First-principles data

PET-MAD-S 1.6 (machine-learned potential) gives Ti3Co3Ge2Si [P-6] a V/N of 13.3 Å³/atom.

GGA-PBEsol gives tetragonal AuNi2 [I4/mmm] (no spin) a cell parameter a of 2.962 Å, a cell length c of 8.583 Å, a crystal density of 13.86 g/cm^3 and a mean distance to the closest neighbouring atom of 2.470 Å.

GGA-PBEsol predicts that anti-CdCl2-type cesium monoxide [R-3m] (+1.2% biaxial strain in the (0001) plane) has a V/N of 34.4 Å³/atom. As measured, unstrained Cs2O (R-3m) has a volume of 33.10 Å³/atom (diffraction).

WC predicts that trigonal Cd3ZnSe4 [P3m1] (+1.5% shear strain between [11-20] and [1-100]) has a reciprocal of the direction-averaged inverse hole effective mass of 0.216 m_e, a strain energy per atom of 0.260 meV/atom and a τ of 0.210 GPa.

r²SCAN gives Sr2FeSb2O8 [C2/m] a maximum local spin moment of 3.670 μB.

r²SCAN gives GaAl4Sb5 [Imm2] (+1.5% biaxial strain in the (100) plane) a theoretical min. direct gap of 1.330 eV. When Al0.8Ga0.2Sb (alloy, F-43m) is measured, the band gap is 1.49 eV (300 K, cast ingot, p-type 8.6e17 to 2.8e18 cm-3, optical).

GGA-PBEsol gives NbZr2CN2 [I4mm] (remark: doubtful: it includes the strain energy of another functional's geometry) an E_f of -1.40 eV per atom.

r²SCAN predicts that monoclinic Hf2Zr3N5 [C2/m] (+4.5% shear strain between [001] and [010]) has a density of electronic states g(E) within roughly 0.2 eV on either side of the Fermi level of 0.308 states/eV per atom.

rev-vdW-DF2 gives Mo2SSe3 [Pmn21] a V/N of 19.9 Å³/atom.

PET-OMAD-S (machine-learned potential) gives trigonal YLuO3 [P3m1] (-3% biaxial strain in the (0001) plane) a V/N of 12.6 Å³/atom.

DFT-LDA predicts that trigonal Ge5Si3 [P3m1] (-2.4% uniaxial strain along [11-20]) (remark: without LO-TO splitting) has a highest-frequency Γ mode without LO–TO splitting of 492 cm⁻¹.

GGA-PBE gives orthorhombic Ag3Zn3Sn2 [Pmm2] a V/N of 19.3 Å³/atom.